trigonal CaRu2O6 (P-31m, no. 162), neutral Ca-on-Ru antisite defect (CaRu), 27-atom cell
functional: HISS
remark: doubtful: the cells may be in different spin or electronic states, so their differences needn't come from the stated change
computed widest gap near the Fermi level: 1.751 eV
computed gap between filled and empty levels: 1.751 eV

wolframite-type MgWO4 (P2/c), Br substituting for O (next to 1 W), 1 in 16
functional: DD-PBE0
remark: doubtful
computed widest gap near the Fermi level: 2.708 eV
measured: MgWO4 (P2/c): optical gap 4.17 eV (at an unstated temperature, by ultraviolet–visible spectroscopy, on a sample made by solid-state reaction)

rhombohedral CrS2 (R3m, no. 160)
functional: r2SCAN+D3(BJ)
computed widest gap near the Fermi level: 0.530 eV
computed gap between filled and empty levels: 0.530 eV

tetragonal Ga2Te3 (I41md, no. 109), Sb replacing Te (SbTe) (2-fold site), 1 in 18
functional: SOGGA
remark: doubtful
computed widest gap near the Fermi level: 0.426 eV
measured: undoped Ga2Te3 (F-43m): band gap 1.3 eV

Sr2ScGaO5 (Cm), Pb substituting for Ga, 1 in 4
functional: PBEsol0
computed widest gap near the Fermi level: 2.096 eV
computed gap between filled and empty levels: 1.980 eV
net spin moment of the cell: 1 μB
largest spin moment on one atom: 0.189 μB

GeBi4Te7 (P-3m1)
functional: DD-RSH-CAM
computed widest gap near the Fermi level: 0.787 eV
computed gap between filled and empty levels: 0.787 eV
measured: band gap 0.21 eV (powder, temperature dependence of resistivity in the intrinsic region)

orthorhombic perovskite SrZrO3 (Pnma, no. 62), Ag replacing Zr (AgZr), 1 in 8
functional: HSE06
remark: doubtful
computed widest gap near the Fermi level: 2.624 eV
net spin moment of the cell: 0.500 μB
largest spin moment on one atom: 0.192 μB

trigonal RbKPb2As2 (P3m1, no. 156), neutral Li at an interstitial site (Li_i), 24-atom cell
functional: MS1
computed widest gap near the Fermi level: 0.367 eV
computed gap between filled and empty levels: 0.000 eV